Calculated properties

- hexagonal boron nitride: GLLB-SC (remark: doubtful) hole mass (harmonic mean over directions) 1.085 m_e
- CoNi4Si10 [R-3m], -2.4% biaxial strain in the (0001) plane: LDA strain normal to the (0001) plane 1.764 %
- orthorhombic K₂MnS₂ [Ibam, no. 72]: r2SCAN (remark: not the ground state) largest spin moment on one atom 4.205 μB; vs observed: ordered moment 2.279 μB (orthorhombic K2MnS2 type, single crystal, for Mn, 4 K, single-crystal neutron diffraction)
- orthorhombic Al₃P₂As [Imm2, no. 44], +0.8% biaxial strain parallel to (001): PBE volume 21.9 Å³/atom
- perovskite KZnF3 [Pm-3m], +2% uniaxial strain along [001], other dimensions held: PET-OMat-S (machine-learned potential) energy relative to the unstrained cell 1.880 meV/atom, uniaxial stress, positive in tension 2.080 GPa
- tetragonal YNi₂Si₂ [I4/mmm, no. 139]: PBE bulk modulus 136 GPa
- monoclinic Pt₈Ge₃Si₅ [Pm, no. 6], +0.5% biaxial strain parallel to (001): PBE longest distance from Si to its first shell of neighbours 2.973 Å, strain normal to the (001) plane -0.515 %
- rhombohedral TlInP₂ [R3m, no. 160], +2% biaxial strain parallel to (112̄0): LDA energy relative to the unstrained cell 7.780 meV/atom, mean in-plane stress, positive in tension 2.358 GPa
- InGaSe2, sheet, +1.5% biaxial strain in its plane: HSE06+D3(BJ) (remark: doubtful) ionization energy 6.31 eV
- La4Si3O12 [R-3]: MACE-MPA-0 (machine-learned potential) lowest optical phonon at the zone centre (negative if imaginary) -131.0 cm⁻¹
- monoclinic LiAsSe₂ [C2/m, no. 12]: PET-OMAD-S (machine-learned potential) volume 20.7 Å³/atom; vs observed: LiAsSe2 (Cc): volume 21.74 Å³/atom (100 K, diffraction)
- SnSi4C5 [R3m], +2.25% shear strain between [1-100] and [0001]: PBE calculated smallest direct gap 2.582 eV